At the DFT (r2SCAN) level, a lutetium(III) oxide(0001) slab [No. 167] (thickness t = 9.8 Å) shows a calculated Eg (direct) of 2.399 eV. Measurements on bulk Lu2O3 (Ia-3) find a band gap of 5.79 eV (optical spectra).
According to PET-OMat-S (machine-learned potential), a neutral Sc vacancy (3-fold site) in Sc₆InS₄ [No. 11] (vs. pure elements, 44 atoms/cell) has a formation enthalpy of 1.5 eV.
According to DFT (r2SCAN), åkermanite-type Sr₂CuSi₂O₇ has an E_f of -2.8 eV/atom.
At the EAM (force field) level, Fe₂Co₂Pd [No. 139] shows a lowest zone-center optical phonon frequency (negative if imaginary) of 138.1 1/cm.
According to DFT (PBEsol), a neutral Ca vacancy in Ca₂Pt₃Cu [No. 166] (24-atom supercell) has a DOS within ~0.4 eV of EF of 0.489 states/eV per atom.
According to r2SCAN+SOC, Zr₂CuAl₅ [No. 55] has a DOS within ~0.4 eV of EF of 0.250 states/eV per atom.
At the hybrid DFT (HSE06) level, the (100) surface of UCuAs2 [P4/nmm] (3.9 Å film) shows a DOS within ~0.2 eV of EF of 0.181 states/eV per atom, a spin polarization near the Fermi level of 28.09 % and a maximum site-projected spin moment of 1.740 μ_B.
At the rVV10 level, a nanosheet of RhClI₂ [No. 12] (2-layer-thick film) shows an E_vac − E_VBM of 5.7 eV.
According to DFT (PBEsol), SrNiSi₃ [No. 107] has an E_f of -0.5 eV/atom.
According to DFT (r2SCAN), a (001) thin film of PtPd₈Sn₂ (ca. 12 Å thick, in the ordered crystal's own setting, outermost Pd sites occupied by Ni) has a total magnetic moment per atom of 0.2 Bohr magnetons per atom.
According to SG4, Zr4C2SbS [P-6m2] (remark: doubtful: it includes the strain energy of another functional's geometry) has an E_f of -1.2 eV/atom.
At the DFT (r2SCAN) level, a neutral P antisite on the As site (site 2 of 3) in ordered GaP₀.₃₇₅As₀.₆₂₅ [No. 3] (vs. pure elements, 32 atoms/cell) shows a formation enthalpy of -0.1 eV.
At the PET-OMat-S (machine-learned potential) level, Sc₄IrNi₂Cu [No. 166] shows a polycrystalline shear modulus in the Voigt-Reuss-Hill approximation of 45.96 GPa, a VRH Young's modulus of 121.0 GPa, an elastic stiffness coefficient c11 of 174.7 GPa, an elastic stiffness coefficient c12 of 80.44 GPa, an elastic stiffness coefficient c13 of 74.84 GPa and an elastic stiffness coefficient c33 of 177.9 GPa.
According to DFT (PBEsol), a neutral Ru vacancy in RuRh₂Ga₃ [No. 164] (vs. pure elements, 36 atoms/cell) has a formation enthalpy of 0.7 eV.
According to DFT (LDA), a La₄RuIr(100) slab [No. 65] (thickness t = 18.8 Å) (remark: doubtful: it includes the strain energy of another functional's geometry) has a surface energy σ of 0.8 J/m^2.
At the DFT (r2SCAN) level, a La₂Cu₂Ga(100) slab [No. 71] (thickness t = 8.6 Å) shows a surface energy σ of 1.0 J/m^2.
According to WC, ordered Hf₂.₅Zr₀.₅N₂O₃ [No. 8] (remark: doubtful: it includes the strain energy of another functional's geometry) has an E_f of -3.0 eV/atom.
According to DFT (PBEsol), a Pt₈Ni(100) slab [No. 139] (thickness t = 8.2 Å) has a WF of 5.4 eV.
At the r2SCAN+SOC level, La8Rh5Ag [I-4] shows a DOS within ~0.4 eV of EF of 0.606 states/eV per atom.
At the DFT (r2SCAN) level, Ce₂U₂B₃C₅ [No. 25] shows a crystal density of 9.561 g/cm3, a mean nearest-neighbour (NN) spacing of 1.817 Å, a length of lattice vector a of 3.303 Å, a b of 3.719 Å, a lattice constant c of 12.00 Å and a mean U–neighbor distance (11 nearest neighbors) of 2.659 Å.
At the hybrid DFT (HSE06) level, a neutral Cu antisite on the Zn site (next to 7 Cu, 1 Pt and 4 Zn) in PtCu₅Zn₆ [No. 71] (vs. pure elements, 36 atoms/cell) (remark: doubtful: it includes the strain energy of another functional's geometry) shows a formation enthalpy of 0.1 eV.
According to MACE-MPA-0 (machine-learned potential), FeCo₃Ni₃ [No. 176] has an atomic volume of 11 Å^3/atom.
According to DFT (PBEsol), a Hf atom occupying a Ca lattice site (site 1 of 3) in Ca₅Y₃S₈ [No. 166] (1-in-10 replacement) has a DOS within ~0.4 eV of EF of 0.334 states/eV per atom.
At the DFT (PBEsol) level, CoAgAl [I4mm] shows an elastic stiffness coefficient c13 of 126.2 GPa, an elastic stiffness coefficient c33 of 174.0 GPa, an elastic stiffness coefficient c44 of 87.32 GPa, a Poisson's ratio νH in the Hill approximation of 0.310, a longitudinal wave speed cL in a polycrystal of 5.409 km/s and an isotropic aggregate VS of 2.835 km/s.